DFT results

| Crystal | Space group | Case | measured | Theory | Remark | Result |
|---|---|---|---|---|---|---|
| CsCl-type YMg | - | - | volume = 27.37 Å³/atom (diffraction) | PBE | - | volume 27 Å^3/atom |
| trigonal SnZn2S3 | P3m1, no. 156 | - | - | LDA | - | computed minimum vertical band gap 0.850 eV |
| wurtzite gallium(III) phosphide | P63mc, no. 186 | +1.5% isotropic strain within the (0001) plane | - | r2SCAN | - | out-of-plane strain normal to (0001) -0.494 % |
| rhombohedral ordered AlP0.5As0.5 | R3m, no. 160 | (0001)-plane biaxial strain: +2.4%, cell clamped out of plane | - | PBEsol | - | computed band gap 1.3 eV |
| tetragonal EuGaAl3 | I-4m2, no. 119 | +1% isotropic strain within the (001) plane | - | SevenNet-l3i5 (machine-learned potential) | - | volume 22 Å^3/atom |
| rhombohedral Al2CS | R3m, no. 160 | - | - | PBEsol | - | computed minimum vertical band gap 1.682 eV |
| Nb2W2Se7Te | Cm | -1.5% biaxial strain in the (100) plane | - | PBE+D3(BJ) | - | d_max from Te to its first coordination shell 2.760 angstrom; out-of-plane strain normal to (100) 0.556 % |
| orthorhombic SnGeSi2O8 | Immm, no. 71 | under an applied pressure of 6 GPa | - | HSE06@PBE | - | computed minimum vertical band gap 4.728 eV |
| rhombohedral ordered Sn0.2Si0.8C | R3m, no. 160 | uniaxial [11-20] strain of +3% | - | PBEsol | - | electron effective mass m* 0.38 m_e |
| CdAl2Se4 | Fd-3m | - | density = 5.13 g/cm³ (spinel, calculated from X-ray cell; phase made at 4.5 GPa and 400 C), a = 10.77 Å (spinel, high-pressure phase, made at 4.5 GPa and 400 C) | PBE | - | ρ_calc 4.857 g/cm^3; mean nearest-neighbour (NN) spacing 2.604 angstrom; unit-cell edge length a 10.97 angstrom; average Al-site bond length (6 nearest neighbors) 2.598 angstrom |
| orthorhombic ordered In0.25Al0.75Sb | Pmm2, no. 25 | (100)-plane biaxial strain: -2.25%, cell clamped out of plane | - | PBE+D3(BJ) | - | strain energy per atom 12.32 meV atom⁻¹; average of the two in-plane principal stresses (tension taken as positive) -2.996 GPa |
| orthorhombic ordered Zr0.5Ti0.5Sn | Pmn21, no. 31 | -2.25% isotropic strain within the (010) plane | - | r2SCAN+SOC | doubtful | D(E) averaged from about 0.2 eV below to about 0.2 eV above EF 0.362 states/eV per atom |